| Compound | Space group | System | measured | Theory | Atomic volume [A^3/atom] |
|---|---|---|---|---|---|
| HfTiAl4 | F-43m | - | - | HSE | 17 |
| CaScSb | I4/mmm | - | - | LDA | 26 |
| Co2Ni3Ru3 | Immm | - | - | SevenNet-0 (machine-learned potential) | 12 |
| Cd$_3$Mg$_2$S$_5$ | R$\bar{3}$m | - | - | r²SCAN | 19 |
| Al$_2$CaTe$_4$ | P4/nbm | (001)-plane biaxial strain: -1% | - | r²SCAN | 31 |
| CdSbO$_2$F | P2$_1$/m | - | - | rVV10 | 16 |
| Zn$_3$Rh$_2$Y | P6/mmm | - | - | HISS | 17 |
| PbPtLi$_2$Sr | I4mm | - | - | GGA-PBEsol | 22 |
| InHf$_2$ | P6$_3$/mmc | - | - | GGA-PBEsol | 21 |
| NaGeP | R3m | - | - | r²SCAN | 22 |
| magnesium silicide | Fm$\bar{3}$m | (111)-plane biaxial strain: -2% | unstrained Mg2Si (Fm-3m): volume = 21.34 Å³/atom (diffraction) | r²SCAN | 20 |
| cadmium oxide | P6$_3$/mmc | - | CdO (Fm-3m): volume = 12.95 Å³/atom (diffraction) | PET-OMat-S (machine-learned potential) | 16 |
| ZnHg$_2$MgSe$_4$ | R3m | [0001] axis strained uniaxially by +2.4% | - | r²SCAN | 27 |
| Mo$_2$TaSi$_6$ | C222 | - | - | r²SCAN | 14 |
| Pb$_2$Ge$_2$PAs$_3$ | C2 | - | - | PET-OMAD-S (machine-learned potential) | 25 |
| SnCdAgCuSTe$_3$ | P1 | - | - | PET-OMat-S (machine-learned potential) | 30 |